First-principles data

When T2-MgAl2C2 [P-3m1] is calculated with HSE, the theoretical band gap is 2.50 eV.
We ran HSEsol on ordered Ga₀.₅Al₀.₅Sb [R3m] and found that its theoretical band gap is 1.04 eV.
When Ac1 Cu9 Li2 [P4/mbm] is calculated with r²SCAN, the theoretical band gap is 0.00 eV.
We ran DD-r2SCANH with spin-orbit coupling on Fe1 Sb1 Se1 [P2₁/c] and found that its theoretical band gap is 0.93 eV.
When C1 Nb2 O24 P6 Sn1 [R3] is calculated with G0W0 with spin-orbit coupling, the theoretical band gap is 5.15 eV.
We ran r²SCAN on Ag6In [R-3] and found that its theoretical band gap is 0.00 eV.
We ran r²SCAN on Fe1 Ir7 [Fm3̄m] and found that its theoretical band gap is 0.00 eV.
We ran r2SCAN+rVV10 on BaMg2In2 [I4/mmm] and found that its theoretical band gap is 0.00 eV.
When Cu3 Se1 Te3 V1 [R3m] is calculated with HSE, the theoretical band gap is 1.05 eV.
We ran r2SCANh on ordered Mg₂.₅Zn₀.₅N₂ [Pmmn] and found that its theoretical band gap is 2.10 eV.
When ordered Cd₀.₅Zn₀.₅Se [P4̄m2] (start: r²SCAN) is calculated with GW (G₀W₀@r2SCAN), the theoretical band gap is 2.16 eV. Experiment gives Cd0.5Zn0.5Se (alloy, F-43m) a band gap of 2.1 eV (experimental value quoted from Adachi's 2009 compilation).
We ran r²SCAN on B1 C1 Mo2 [Cmcm] and found that its theoretical band gap is 0.00 eV. Measurements on B1 C1 Mo2 (Cmcm) find a band gap of 0 eV (a metal, no gap).
When Se3 Sr1 Zr1 [Pnma] is calculated with QSGW, the theoretical band gap is 1.08 eV.
When Ga1 Lu1 O3 [P6₃cm] is calculated with HSE, the theoretical band gap is 4.66 eV.
When LaAsS4 [P21/m] is calculated with G0W0 with spin-orbit coupling, the theoretical band gap is 2.78 eV.
When scheelite CaWO₄ is calculated with HSE, the theoretical band gap is 5.71 eV.